DFT results

Calculations on B20 iron monogermanide with revTPSS yield a μ_spin(Fe) of 1.15 μB. As measured, FeGe (P213) has an ordered moment of 1 μB (for Fe).
Calculations on Fe2B2O5 (P-1) (on the r2SCAN+U structure) with PBEsol with its own U and V yield a μ_spin(Fe) of 3.42 μB.